In the lab, N2 (Pa-3) shows an optical gap of 8.5 eV (film, 6 K, VUV absorption). nitrogen (space group No. 194) (biaxial ε∥ = +2%, (0001) plane) was studied in DD-r2SCANH, where its computed bandgap energy equals 14.6 eV.
Within HISS, HgCoC4N4Se4 (space group No. 82) (remark: doubtful: the k-points may have missed a band edge, or a crossing of bands) is found to have a computed bandgap energy of 3.8 eV.
C17H15NO4 (space group No. 1) (under an applied pressure of 4.5 GPa) was studied in r2SCAN+D4, where its computed bandgap energy equals 2.3 eV.
When HgI (I4/mmm) is measured, the band gap is 2.37 eV (at 300 K, by optical absorption, on a single crystal). Within evGW0@r2SCAN, mercury(I) iodide (space group No. 139) (biaxial ε∥ = -3%, (001) plane) is found to have a computed bandgap energy of 2.7 eV.
PbZrN2 (space group I-42d) was studied in GLLB-SC, where its computed bandgap energy equals 1.1 eV.
As measured, MnTe (NiAs type, P63/mmc) has a band gap of 1.3 eV (bulk crystal). Within r2SCAN, manganese(II) telluride (space group No. 136) (remark: not the ground state) is found to have a computed bandgap energy of 0.4 eV.
Ba4GeTeIBr (space group No. 74) (Imma ordering, 50% unlike pairs) was studied in HSE06, where its computed bandgap energy equals 0.5 eV.
Within HSE06, Cd2Pb3S3Se2 (space group No. 166) (cell parameters taken from Mg2Pb3S3Se2) is found to have a computed bandgap energy of 1.2 eV.
La2AlGaO6 (space group No. 148) was studied in GW (G₀W₀@PBE), where its computed bandgap energy equals 6.5 eV.
Within LDA, VTi2Si3C6 (space group No. 156) (-1% strain applied along the [11-20] axis) is found to have a computed bandgap energy of 0.0 eV.
Within rVV10, Nb2Se (space group P4/nmm) (+1% biaxial strain in the (001) plane) is found to have a computed bandgap energy of 0.0 eV.
As measured, CrAs (MnP type, Pnma) has a band gap of 0 eV (a metal, no gap). Within WC, chromium arsenide (space group No. 109) is found to have a computed bandgap energy of 0.0 eV.
Within HSE06, Mg3Cd2ZnTe6 (space group No. 115) (+1% strain applied along the [001] axis) is found to have a computed bandgap energy of 2.3 eV.
Sn4CdTe5 (space group No. 187) was studied in TASK, where its computed bandgap energy equals 0.0 eV.
C20F14N4 (space group P-1) (at 3 GPa) was studied in DD-RSH-CAM, where its computed bandgap energy equals 3.8 eV.
Within BLYP, Ir4CuNi3 (space group No. 25) is found to have a computed bandgap energy of 0.0 eV.
Within TASK, SrSc2HfO6 (space group P4/mmm) is found to have a computed bandgap energy of 2.7 eV.
ordered CdS0.25Se0.75 (space group No. 25) (cell parameters taken from Hg4SSe3) was studied in r2SCANh, where its computed bandgap energy equals 1.6 eV.
Within HSEsol, ZrSPo (space group No. 62) (+2% strain applied along the [100] axis) is found to have a computed bandgap energy of 0.0 eV.
Mg4S2SeTe (space group P3m1) (+2% biaxial strain in the (0001) plane) was studied in GW (G₀W₀@PBE), where its computed bandgap energy equals 2.9 eV.
Within PBEsol+DMFT, NiSeO3 (space group Pnma) (-1.5% biaxial strain in the (001) plane) (remark: not the ground state) is found to have a computed bandgap energy of 4.7 eV.
Zn5CdSiO8 (space group No. 71) was studied in WC, where its computed bandgap energy equals 0.6 eV.
Within HSE06, Ag7Co3 (space group No. 12) is found to have a computed bandgap energy of 0.0 eV.
Zn2SnGeP4 (space group No. 5) (C2 ordered phase) was studied in r2SCAN, where its computed bandgap energy equals 1.4 eV.